First-principles data

Formula	Space group	Method	ΔEf [eV/atom]	measured
H4OSi	Cc	r2SCAN+D4	-0.59	-
half-Heusler BiPdTb	-	DFT (PBE)	-0.95	-
B4NbSn2Ti3	P-6m2	DFT (PBE)	-0.72	-
AsBeNaPt2	I4/mmm	r2SCAN+rVV10	-0.58	-
L21 AlCo2Mn	-	r2SCAN meta-GGA	-0.36	AlCo2Mn (alloy, Pm-3m): formation enthalpy -110.4 kJ/mol, or -0.2861 eV/atom (298 K, high-temperature direct synthesis calorimetry)
InCrSe3	R3m	r2SCAN+rVV10	-0.68	-
TiFeCo3Ge2	R3m	r2SCAN meta-GGA	-0.28	-
EuBeSiO4	Cc	DFT (PBE)	-2.88	-
ordered Rb0.25Li0.75Br	Cmc21	r2SCAN+rVV10	-1.74	-
Br6Na3Sc	P21/c	r2SCAN+rVV10	-1.85	-
manganese(III) fluoride	P3121	r2SCAN+U	-2.75	MnF3 (C2/c): formation enthalpy -256 kcal/mol (298 K, mass spectrometry and calorimetry)
AuORb	I4/mmm	HSE06 hybrid DFT	-0.80	-
CsF5Fe	Immm	r2SCAN+U	-2.52	-
LiV3O6	C2	r2SCAN meta-GGA	-2.60	-
PaRhAs	P63/mmc	r2SCAN meta-GGA	-1.04	-
SiVZr	Pnma	DFT (PBE)	-0.73	-